rhombohedral PbSc₂ZrO₆ (R32) / rSCAN / calculated energy band gap 2.76 eV
Ti2SiGeO8 (Immm), +1% biaxial strain in the (001) plane / DFT-LDA / calculated energy band gap 1.06 eV
BeZnSe2 (P3m1), +4.5% shear strain between [0001] and [11-20] / GGA-PBE / calculated energy band gap 2.08 eV
Bi₃SbTe₆, nanosheet, +1% biaxial strain in its plane / DFT-LDA / calculated energy band gap 0.76 eV
monoclinic InAlS₃ (Cm), -3% uniaxial strain along [010], other dimensions held / B3LYP / calculated energy band gap 1.99 eV
hexagonal WO3 (P6/mmm), +0.5% uniaxial strain along [11-20] / HSE06@PBE / calculated energy band gap 2.17 eV; vs measured: WO3 (hexagonal, P6/mmm): optical gap = 3.17 eV (nanostructure, hydrothermal nanosheet film grown with 20% ethanol, UV-Vis Tauc plot)
trigonal Al₂PBi (P3m1), +2.4% biaxial strain in the (11-20) plane, other dimensions held / HSEsol (remark: doubtful: the step to a band edge, which was taken from another method's bands, may not hold here) / calculated energy band gap 0.00 eV
clinoenstatite (MgSiO₃) / HSE06@PBE / calculated energy band gap 6.50 eV; vs measured: MgSiO3 (enstatite, Pbca): band gap = 8.8 eV (300 K, normal-incidence specular reflectance)
2H-SnS2 (P-3m1), +1.5% shear strain between [11-20] and [0001] / HSE06@PBE (remark: doubtful: the k-points may have missed a band edge, or a crossing of bands) / calculated energy band gap 2.06 eV; vs measured: SnS2 (P-3m1): band gap = 2.2 eV (n-type)
tetragonal MnFe₂Al (I4/mmm) / r²SCAN / calculated energy band gap 0.00 eV
monoclinic SrNb₂C₂ (P2/m), -1% biaxial strain in the (001) plane / GGA-PBEsol / calculated energy band gap 0.00 eV
rhombohedral In₂O₃ (R3̄) / DFT-LDA / calculated energy band gap 1.11 eV; vs measured: In2O3 (cubic, Ia-3): band gap = 2.8 eV (direct)
cubic LaAlO₃, +3% biaxial strain in the (110) plane, other dimensions held / GW (G0W0 from PBEsol) / calculated energy band gap 4.60 eV; vs measured: unstrained LaAlO3 (rhombohedral perovskite, R-3c): band gap = 5.5 eV (single crystal, 300 K, VUV optical absorption)
trigonal GaAlSeS (P3m1), +2.4% biaxial strain in the (0001) plane, other dimensions held / GW (G0W0 from PBE) / calculated energy band gap 2.01 eV
h-BN (P6₃/mmc), at 3 GPa / HSE06@PBE / calculated energy band gap 4.49 eV; vs measured: BN (hexagonal, P63/mmc) at ambient pressure: band gap = 6.5 eV (approximate)
orthorhombic MnCo₆ (Cmcm) / MS2 / calculated energy band gap 0.00 eV
orthorhombic ordered WSe₁.₅Te₀.₅ (Imm2) / optB88-vdW / calculated energy band gap 0.86 eV
NiW2 (Fm-3m), on the lattice of NiCu2 / GGA-PBEsol / calculated energy band gap 0.00 eV
tetragonal Co₂Ni₃Si₁₀ (I4/mmm) / optB88-vdW / calculated energy band gap 0.00 eV
WC-type NbN (P-6m2), +1% uniaxial strain along [1-100] / r²SCAN / calculated energy band gap 0.00 eV; vs measured: unstrained NbN (δ, cubic, Fm-3m): band gap = 0 eV (a metal, no gap)
tetragonal Sr₂GaTaO₆ (P4/mcc) / r²SCAN / calculated energy band gap 3.67 eV
Ruddlesden-Popper Ba₂ZrO₄, +3% uniaxial strain along [110] / HSE06@PBE / calculated energy band gap 4.87 eV
Pb3ZrTi2O9 (Pmm2) / GGA-PBE / calculated energy band gap 2.00 eV
orthorhombic AlB₂N₃ (Cmc2₁), +1.6% biaxial strain in the (010) plane / HSE06@PBE / calculated energy band gap 6.11 eV
double perovskite Cs₂AgInF₆, +3% uniaxial strain along [001] / GGA-PBE / calculated energy band gap 1.98 eV
cubic Na₂KAlF₆ (Fm3̄m) / HSE06@PBE / calculated energy band gap 7.50 eV
orthorhombic Zr₃Ge₃N₈ (Imm2) / HSE06@PBE / calculated energy band gap 1.73 eV
cubic Mg₄GeSiO₈ (F4̄3m) / SCAN / calculated energy band gap 4.67 eV
orthorhombic TiVO₄ (Pmn2₁) / HSE / calculated energy band gap 2.37 eV
monoclinic Ni₃PtSi₄ (Pm) / DFT-LDA / calculated energy band gap 0.00 eV
monoclinic ordered In₀.₅Ga₁.₅O₃ (Cm), -3% uniaxial strain along [100], other dimensions held / HSE06@PBE / calculated energy band gap 3.47 eV; vs measured: In0.5Ga1.5O3 (alloy): band gap = 4.55 eV (film)
tetragonal ordered Hf₀.₅Zr₀.₅In₃ (I4mm) / RPBE / calculated energy band gap 0.00 eV